Simulation summary

- lithium metasilicate (space group Cmc21, #36), -2.4% equibiaxial strain in (001): rev-vdW-DF2 average electron effective mass 0.55 m_0
- C3Si (space group P-4m2, #115), +2% equibiaxial strain in (001): PBEsol ε_s 8.8
- Sc6InAlN8 (space group Pmmm, #47): PET-OMat-S+D3(BJ) (machine-learned potential) (remark: without LO-TO splitting) highest-frequency Γ mode without LO–TO splitting 668 cm^-1
- cubic CsPbBr3 (space group Pm-3m), -3% uniaxial strain along [110]: r2SCAN mass density 4.647 g/cm³, mean NN distance 3.181 Å, shortest Br nearest-neighbour distance 2.955 Å, largest Br–ligand distance in the first coordination shell 2.970 Å, average strain perpendicular to the loading direction 1.134 %; vs lab value: unstrained CsPbBr3 (orthorhombic, Pnma): density 4.86 g/cm³
- Hf2ZrTiO8 (space group Pm), -3.6% uniaxial strain along [001]: MS2 calculated electronic band gap 3.44 eV
- NbWS4 (space group P-6m2): vdW-DF-cx density of states N(E) averaged over approximately E_F ± 0.2 eV 0.425 states/eV per atom
- ordered GaAs0.75P0.25 (space group P-43m, #215): PBE lattice parameter a 5.685 Å, mass density 4.832 g/cm³, mean NN distance 2.438 Å
- La2ScAlO6 (space group P4/mmm, #123): HSE06 calculated smallest direct gap 4.360 eV
- SiC (space group P3m1), +3% uniaxial strain along [0001], other dimensions held: r2SCAN reciprocal of the direction-averaged inverse hole effective mass 0.558 m_0; vs lab value: unstrained SiC (phase not stated): hole mass 1 m_e
- W2Nb3 (space group Fmmm, #69), +2% equibiaxial strain in (001): PBEsol calculated electronic band gap 0.00 eV
- InGaO3 (space group Cm, #8), +2.25% shear, axes [010] and [100]: SevenNet-l3i5+D3(BJ) (machine-learned potential) strain energy per atom 0.626 meV per atom, shearing stress 0.749 GPa
- WGeSiO6 (space group P2, #3): PBE lattice parameter a 4.688 Å, lattice parameter b 6.453 Å, unit-cell parameter c 5.338 Å, mass density 4.266 g/cm³, mean NN distance 1.705 Å, conventional unit cell angle β 113.5 degrees
- ordered Sn0.25Si0.75 (space group P3, #143): HSE06@PBE calculated electronic band gap 0.86 eV
- sulvanite-type copper tantalum selenide (space group P-43m, #215), uniaxially strained by +1.6% along [111]: r2SCAN (remark: without LO-TO splitting) highest-frequency Γ mode without LO–TO splitting 279 cm^-1
- Ge2Si3C3Sn2 (space group R3m, #160): LDA (remark: doubtful: it includes the strain energy of another functional's geometry) formation energy per atom 0.41 eV atom⁻¹
- zinc thiogallate (space group P-42m, #111): PBE average volume per atom 21.6 Å3/atom
- Cs2CoTi2O6 (space group C2221, #20): PBE+U average volume per atom 19.5 Å3/atom
- In3Ga3P5As (space group P3m1): r2SCAN reciprocal of the direction-averaged inverse hole effective mass 0.200 m_0
- ZnSnO2 (space group P4mm): r2SCAN+D3(BJ) average electron effective mass 0.51 m_0
- PtFeNi6 (space group Fm-3m, #225), (001) biaxial strain, ε_∥ = +1.5%, ε_⊥ = 0: PBEsol magnetic moment per atom 0.86 μB/atom
- RuIrCo2 (space group C2/m, #12): PET-OMat-S (machine-learned potential) modulus of rigidity (Hill average) 144.2 GPa, Young's modulus (Voigt–Reuss–Hill average) 351.4 GPa, Hill-averaged Poisson ratio 0.218, polycrystalline P-wave velocity 5.442 km/s, transverse sound velocity v_t of the polycrystalline aggregate 3.267 km/s, Debye temperature (elastic) 462.0 K
- Na2Sb2TeSe3 (space group Pm), -2% biaxial strain in the (001) plane: HSE06@PBE calculated smallest direct gap 1.589 eV
- Y2Te2S, sheet, on the lattice of Bi2Te2S: r2SCAN E_vac − E_CBM 4.95 eV
- GeSSe (space group P3m1, #156), +1% [1-100] uniaxial strain, lateral dimensions fixed: PBE+D3 (remark: doubtful: the gap is so narrow that the bands may be crossed or inverted) calculated smallest direct gap 0.736 eV
- 8H-zinc sulfide: Stillinger-Weber (force field) average volume per atom 19.7 Å3/atom; vs lab value: volume 19.71 Å³/atom (8-layer polytype, diffraction)
- ordered W0.75Mo0.25S2, freestanding sheet, ε_yy = +2%, other strain components zero, y in-plane and ⊥ shortest lattice vector: PBE ionization energy 5.60 eV
- Mn5CoPd10Sn4 (space group R-3m, #166): PBE largest local magnetic moment (spin contribution) 4.010 μB
- B2 MgLa (space group Pm-3m, #221): PBEsol density of states N(E) averaged over approximately E_F ± 0.2 eV 1.005 states/eV per atom, mean magnitude of the group velocity on the Fermi surface 3.698 10⁵ m/s, modulus of rigidity (Hill average) 21.68 GPa, Young's modulus (Voigt–Reuss–Hill average) 54.31 GPa, elastic tensor component C11 48.18 GPa, elastic tensor component C12 30.85 GPa
- BAl5As6 (space group Pmm2, #25): PBEsol mass density 3.879 g/cm³, mean NN distance 2.332 Å, lattice parameter a 3.891 Å, lattice parameter b 11.79 Å, unit-cell parameter c 5.554 Å, ⟨d⟩ from the B site to its 4 NNs 2.177 Å
- B2 CoAl (space group Pm-3m), +2% uniaxial strain along [111], other dimensions held: LDA (VWN) density of states N(E) averaged over approximately E_F ± 0.2 eV 0.480 states/eV per atom, mean magnitude of the group velocity on the Fermi surface 3.047 10⁵ m/s
- Sr2TiGeO6 (space group Fm-3m, #225): PBE+U average electron effective mass 0.49 m_0
- strontium cerate (space group P3m1, #156): PBE+U (remark: without LO-TO splitting) highest-frequency Γ mode without LO–TO splitting 506 cm^-1